DFT results

rev-vdW-DF2 run on Ba2CdB6O12 in R-3, +3% shear strain between [1-100] and [0001] finished: calculated lowest direct bandgap = 4.534 eV
GW (G₀W₀@PBE) run on anatase TiO₂ in I4₁/amd, under 3 GPa pressure finished: calculated lowest direct bandgap = 3.982 eV; vs measured: TiO2 (anatase, I41/amd) at ambient pressure: smallest direct gap = 3.5 eV
HSE06@PBE run on ordered CdS₀.₇₅Se₀.₂₅ in Cm, under 4 GPa pressure finished: calculated lowest direct bandgap = 1.894 eV
GGA-PBEsol run on ordered AlAs₀.₇₅Sb₀.₂₅ in Cm, (010) plane strained biaxially by +3% finished: calculated lowest direct bandgap = 0.550 eV
GGA-PBE run on NaAlO2 in R3m, at 4.5 GPa finished: calculated lowest direct bandgap = 3.663 eV
HSE06@PBE run on ordered K₃OBr₀.₅I₀.₅ in P4/mmm finished: calculated lowest direct bandgap = 2.390 eV
mBJ run on orthorhombic tridymite (SiO₂) in C222₁, +1.5% [100] uniaxial strain finished: calculated lowest direct bandgap = 8.739 eV; vs measured: unstrained SiO2 (P42/mnm): optical gap = 8.75 eV (single crystal, 290 K, optical absorption threshold)
GW (G₀W₀@PBEsol) run on anatase-type ZrO2 in I41/amd finished: calculated lowest direct bandgap = 5.896 eV; vs measured: ZrO2 (monoclinic, P21/c): smallest direct gap = 5.3 eV (electron energy loss spectroscopy)